Computed values

Task: estimate the DFT-PBEsol result for Ag2SrSeTe(11-20) surface in #156 (6.8 Å film).
Answer: theoretical smallest direct gap 1.095 eV

Task: estimate the hybrid DFT (HSE06) result for Ti3Pt3Ge2Si in Imm2.
Answer: theoretical smallest direct gap 1.802 eV and hole mass (harmonic mean over directions) 0.609 m_e

Q: What does HSE06+D3(BJ) give for Bi4ScSbTe9 in #8?
A: The theoretical smallest direct gap is 1.291 eV.

Q: What does SCAN give for a two-dimensional (2D) nanosheet of Ge2SeTe in #26 (1 layer)?
A: The theoretical smallest direct gap is 0.983 eV.

Q: What does BEEF-vdW give for SrSiV2O8(10-10) surface in #147 (9.2 Å film)?
A: The theoretical smallest direct gap is 2.782 eV.

Q: What does HSE12s give for the (101) surface of GeSi2 in I41/amd (15.2 Å film, hydrogen-capped)?
A: The theoretical smallest direct gap is 1.508 eV.

Q: What does DFT-PBEsol give for CdAgNaSe2(11-20) surface in #156 (4.3 Å film)?
A: The theoretical smallest direct gap is 2.168 eV.

Q: What does MS0 give for AuCsSe2S(001) surface in #15 (10.6 Å film)?
A: The theoretical smallest direct gap is 2.218 eV.

Q: What does hybrid DFT (HSE06) give for Ba2Cu2Cd2S5 in C2/m?
A: The theoretical smallest direct gap is 2.159 eV.
In the lab, it shows a band gap of 2.21 eV (UV-vis diffuse reflectance).

Q: What does DFT-PBEsol give for Cd5SSe4(100) surface in #82 (19.1 Å film)?
A: The theoretical smallest direct gap is 0.528 eV.

Task: estimate the vdW-DF2 result for a slab cut parallel to the (100) plane of ZnSrAsF (about 8 Å thick).
Answer: theoretical smallest direct gap 0.768 eV

Task: estimate the hybrid DFT (HSE06) result for TaMgCaN3 in #11.
Answer: theoretical smallest direct gap 2.029 eV

Q: What does hybrid DFT (HSE06) give for TaZrN3 in #62?
A: The theoretical smallest direct gap is 0.469 eV.

Q: What does hybrid DFT (HSE06) give for SnPbMgS3(11-20) surface in #156 (7.9 Å film)?
A: The theoretical smallest direct gap is 2.183 eV.

Q: What does SG4 give for the (100) surface of K2HOBr in P21/m (6.3 Å film)?
A: The theoretical smallest direct gap is 3.303 eV.

Task: estimate the PBEsol+D3 result for the (110) surface of NaBa2O6I in Fm-3m (8.8 Å film).
Answer: theoretical smallest direct gap 2.258 eV